PBEsol predicts that LuCu5 in F-43m (on the lattice of UCu5) has a density of states within about 0.2 eV of the Fermi level of 0.549 states/eV per atom.

rigid-ion Morse (force field) gives kyanite (Al2SiO5) (under biaxial strain of -2.4% in the (100) plane) a volume of 8.8 Å³ per atom. Experimentally, unstrained Al2SiO5 (P-1) has a volume of 9.17 Å³/atom (298 K, diffraction).

r2SCAN+D3(BJ) gives C6H6Se6 in P2_1/c, #14 (keeping the C6H6S6 lattice) (remark: doubtful) a mean electron effective mass of 1.24 electron masses.

r2SCAN+D3(BJ) gives TiTaSe4 in P2/m, #10 a density of states within about 0.2 eV of the Fermi level of 0.427 states/eV per atom.

LDA gives Mg2AsBiO6 in R3 a hole mass (harmonic mean over directions) of 2.512 m_e.

r2SCAN gives Ga3Al2As5 in I-4m2 (+1% biaxial strain in the (001) plane) a volume of 23.0 Å³ per atom.

rVV10 predicts that VMnSe3 in P2_1/m, #11 (under biaxial strain of +1.5% in the (001) plane) has a theoretical band gap of 0.00 eV.

PBEsol gives PdPt2Ni2Ru in P4/mmm, #123 (under biaxial strain of -1% in the (001) plane) a strain normal to the (001) plane of 1.263 %.